Simulation summary

Q: What does r2SCAN meta-GGA give for SrSc2ZrS6 (space group P-31m)?
A: The mean atomic volume is 25.8 Å3/atom.

Task: estimate the r2SCAN meta-GGA result for FeRh3 (space group Cmmm).
Answer: mean atomic volume 13.5 Å3/atom

Task: estimate the rev-vdW-DF2 result for K4H3(OH) (space group Amm2).
Answer: mean atomic volume 19.7 Å3/atom

Q: What does r2SCAN meta-GGA give for Ti2TlC MAX phase?
A: The mean atomic volume is 15.3 Å3/atom.

Q: What does DFT (PBEsol) give for GeSb (space group Fm-3m)?
A: The mean atomic volume is 23.5 Å3/atom.

Q: What does r2SCAN+D4 give for ZrNBr (space group Pmmn)?
A: The mean atomic volume is 21.8 Å3/atom.
As measured, it has a volume of 21.37 Å³/atom (diffraction).

Task: estimate the r2SCAN meta-GGA result for SrNbO2N (space group Ima2).
Answer: mean atomic volume 13.4 Å3/atom

Q: What does r2SCAN meta-GGA give for LiBS2 (space group I-42d)?
A: The mean atomic volume is 14.8 Å3/atom.

Task: estimate the r2SCAN meta-GGA result for BiAlO3 (space group Amm2).
Answer: mean atomic volume 11.2 Å3/atom

Q: What does r2SCAN+rVV10 give for Cs2NiO2 (space group I4/mmm)?
A: The mean atomic volume is 25.4 Å3/atom.

Task: estimate the r2SCAN+rVV10 result for NaB3O5 (space group Pnma).
Answer: mean atomic volume 13.2 Å3/atom
Measurements on NaB3O5 (P21/c) find a volume of 11.12 Å³/atom (diffraction).

Q: What does r2SCAN meta-GGA give for ScNbNi2P2 (space group P21/m)?
A: The mean atomic volume is 13.3 Å3/atom.

Q: What does r2SCAN meta-GGA give for KHBr4 (space group Cm)?
A: The mean atomic volume is 30.1 Å3/atom.

Task: estimate the r2SCAN meta-GGA result for BaPd2Cd2 (space group I4/mmm).
Answer: mean atomic volume 24.0 Å3/atom

Task: estimate the r2SCAN+U result for NaCuCo2O4 (space group P-3m1).
Answer: mean atomic volume 9.6 Å3/atom

Task: estimate the r2SCAN meta-GGA result for PtBe5 (space group F-43m).
Answer: mean atomic volume 8.8 Å3/atom

Q: What does r2SCAN meta-GGA give for LaBi3O4S2 (space group Pm)?
A: The mean atomic volume is 18.6 Å3/atom.

Q: What does r2SCAN+rVV10 give for Sr3Ag4I (space group R-3m)?
A: The mean atomic volume is 30.2 Å3/atom.

Task: estimate the r2SCAN meta-GGA result for rhombohedral ZnIn2S4.
Answer: mean atomic volume 23.2 Å3/atom
In experiments on it, the volume is 22.65 Å³/atom (diffraction).

Q: What does r2SCAN meta-GGA give for Li2HgSiTe4 (space group I-42m)?
A: The mean atomic volume is 30.6 Å3/atom.

Task: estimate the r2SCAN meta-GGA result for CaCu2As2 (space group C2/m).
Answer: mean atomic volume 17.7 Å3/atom

Q: What does r2SCAN+rVV10 give for YBiTa2O8 (space group P2)?
A: The mean atomic volume is 12.7 Å3/atom.

Task: estimate the r2SCAN+rVV10 result for ThSiSe (space group I4/mmm).
Answer: mean atomic volume 23.4 Å3/atom

Task: estimate the r2SCAN+rVV10 result for InSCl (space group P21/m).
Answer: mean atomic volume 24.5 Å3/atom